ordered Ga0.5Al0.5H3 (R-3) / r2SCAN / density: 2.50 g/cm³ / energy above competing phases: 125 meV/atom / cohesive energy: 2.46 eV/atom
Li1 Sn1 (I213) / PBEsol / phonon-limited resistivity at 300 K along the best direction: 20.28 μΩ cm / ratio of the highest to the lowest resistivity by direction: 1.00 / phonon-limited resistivity at 77 K by Ziman's formula: 4.13 μΩ cm / rise of the phonon-limited resistivity with temperature at 300 K: 0.35 % per K / Drude lifetime of the electrons at 300 K: 5.8 fs / plasma energy in PBEsol: 6.47 eV
Zn4Si2O7(OH)2·H2O (Imm2) / r2SCAN / volume: 11.5 Å³ per atom [experimental value: volume 11.46 Å³/atom (70 K, diffraction)]
S1 Se1 Si1 (I4122) / r²SCAN+rVV10 / energy of formation: -0.60 eV per atom